Calculated properties

Task: estimate the HSE06@PBE result for a sheet of GaSe (-1.5% uniaxial strain in its plane, at right angles to a shortest lattice vector).
Answer: calculated smallest direct gap 2.806 eV

Task: estimate the DFT-PBE result for rhombohedral HgIn (space group #166).
Answer: volume 27.2 Å³/atom
In experiments on it, the volume is 24.34 Å³/atom (diffraction).

Q: What does DFT-PBEsol give for InGaAlAs3 (space group Cm)?
A: The electron effective mass is 0.04 m_e.

Task: estimate the DFT-PBE result for rhombohedral Sn₃SiGe₄ (space group #146) ((0001) plane strained biaxially by -1%).
Answer: density of states within about 0.2 eV of the Fermi level 0.356 states/eV per atom, energy relative to the unstrained cell 1.089 meV/atom and mean in-plane stress, positive in tension -0.666 GPa

Task: estimate the DFT-PBEsol result for cubic spinel cadmium indate ((110) plane strained biaxially by +2.25%).
Answer: electron effective mass 0.13 m_e

Q: What does DFT-PBEsol give for Co2PtNi (space group Pmmm)?
A: The density of states within about 0.2 eV of the Fermi level is 1.101 states/eV per atom, the mean Fermi velocity is 2.877 10⁵ m/s, the spin polarisation near the Fermi level is -70.17 % and the largest spin moment on one atom is 1.780 μB.

Task: estimate the DFT-PBE result for rhombohedral Sn₂Ge₃ (space group #166) ((0001) plane strained biaxially by +0.8%).
Answer: strain normal to the (0001) plane -0.344 %

Task: estimate the DFT-r2SCAN result for hexagonal GeTiO₄ (space group #186).
Answer: volume 22.7 Å³/atom

Q: What does DFT (LDA) give for trigonal SnSi₅C₄Ge₂ (space group #156) (uniaxial [11̄00] strain of +2.4%, laterally clamped)?
A: The density of states within about 0.4 eV of the Fermi level is 0.153 states/eV per atom.

Q: What does DFT (LDA) give for a sheet of LaZrBr2 (+1.2% biaxial strain in its plane)?
A: The density of states within about 0.2 eV of the Fermi level is 1.220 states/eV per atom.

Task: estimate the GFN1-xTB (tight binding) result for rhombohedral Ti₄HfCN₄ (space group #160).
Answer: volume 9.6 Å³/atom

Task: estimate the LAK result for orthorhombic NiFe (space group #59).
Answer: magnetic moment 1.76 μB/atom
Experiment gives Fe0.5Ni0.5 (alloy, Fm-3m) a saturation moment per atom of 1.56 μB (single crystal, 300 K, disordered, volume magnetization).

Task: estimate the EAM (force field) result for trigonal Fe₃Co₂Ni (space group #164).
Answer: elastic constant C44 52.95 GPa, Poisson's ratio (Hill average) 0.342, longitudinal speed of sound in a polycrystal 5.439 km/s, transverse speed of sound in a polycrystal 2.667 km/s and elastic Debye temperature 396.0 K

Q: What does PET-OMAD-S (machine-learned potential) give for rhombohedral W₂Si₃C₅ (space group #160) (+2% strain applied along the [0001] axis)?
A: The volume is 11.3 Å³/atom.

Q: What does PET-OMat-S (machine-learned potential) give for Li2ZnNbO4 (space group P-6m2)?
A: The bulk modulus is 114 GPa.

Q: What does DFT (LDA) give for hexagonal TlPb₂ (space group #191)?
A: The calculated band gap is 0.00 eV.

Task: estimate the PBE+D3 result for KLi3GeO4 (space group P-1) (-1.5% biaxial strain in the (001) plane) (remark: doubtful: it includes the strain energy of another functional's geometry).
Answer: energy relative to the unstrained cell -9.840 meV/atom

Q: What does DFT-PBEsol give for CoFe2Ni (space group P3m1) (on the lattice of CoPd2Ni)?
A: The calculated band gap is 0.00 eV.

Q: What does DFT-PBE give for monoclinic NbCr₂TiP₄ (space group #6) (P = 6 GPa)?
A: The magnetic moment is 0.49 μB/atom.

Q: What does DFT-PBE give for a 2D slab of In₃GaSe₄ (uniaxially strained in-plane by +2.4%, normal to a shortest lattice vector)?
A: The calculated smallest direct gap is 1.364 eV.

Q: What does DFT-PBEsol give for monoclinic HfPtS₄ (space group #10) ((001) plane strained biaxially by +0.8%) (remark: doubtful: it includes the strain energy of another functional's geometry)?
A: The energy relative to the unstrained cell is 0.198 meV/atom.

Q: What does DFT-PBEsol give for Sc3Al2N5 (space group R-3m)?
A: The electron effective mass is 0.32 m_e.

Task: estimate the DFT-PBEsol result for ScGaN2 (space group P3m1) (+3% biaxial strain in the (11-20) plane) (remark: doubtful).
Answer: hole mass (harmonic mean over directions) 0.961 m_e

Q: What does DFT-PBEsol give for tetragonal YSc₂N₃ (space group #139)?
A: The formation energy is -1.96 eV/atom.